Calculated properties

| Crystal | Symmetry | System | Method | Result | experiment |
|---|---|---|---|---|---|
| rhombohedral CaNbN2 | R-3m, no. 166 | compare: mixture | DFT (PBEsol) | PBEsol equilibrium volume 11.83 A^3/atom; PBEsol formation enthalpy ΔH_f at 0 K -1.332 eV/atom | - |
| cubic CoScTe | F-43m, no. 216 | compare: mixture | DFT (PBEsol) | PBEsol equilibrium volume 17.75 A^3/atom; PBEsol formation enthalpy ΔH_f at 0 K -0.858 eV/atom | - |
| tetragonal Li2AuTaTe4 | P-42m, no. 111 | compare: mixture | DFT (PBEsol) | PBEsol equilibrium volume 32.33 A^3/atom; PBEsol formation enthalpy ΔH_f at 0 K -0.456 eV/atom | - |
| tetragonal La2Ge | I4/mmm, no. 139 | compare: elements | DFT (PBEsol) | PBEsol equilibrium volume 28.74 A^3/atom; PBEsol formation enthalpy ΔH_f at 0 K -0.626 eV/atom; maximum local magnetic moment (PBEsol) 0.04 μB | - |
| orthorhombic Mg2Ga | Pnma, no. 62 | compare: elements | DFT (PBEsol) | PBEsol equilibrium volume 19.70 A^3/atom; PBEsol formation enthalpy ΔH_f at 0 K -0.132 eV/atom | Mg2Ga (P-62c): volume = 20.15 Å³/atom (diffraction), formation enthalpy = -0.12126 eV/atom (referred to solid Mg and solid Ga) |
| triclinic BaGa3AlThN6 | P1, no. 1 | compare: mixture | DFT (PBEsol) | PBEsol equilibrium volume 13.90 A^3/atom; PBEsol formation enthalpy ΔH_f at 0 K -0.873 eV/atom | - |
| Y5Ir2Bi | I4/mcm | compare: mixture | DFT (PBEsol) | PBEsol equilibrium volume 25.11 A^3/atom; PBEsol formation enthalpy ΔH_f at 0 K -0.760 eV/atom | - |
| Li3SnGe2 | Cmcm | compare: mixture | DFT (PBEsol) | PBEsol equilibrium volume 18.20 A^3/atom; PBEsol formation enthalpy ΔH_f at 0 K -0.252 eV/atom | - |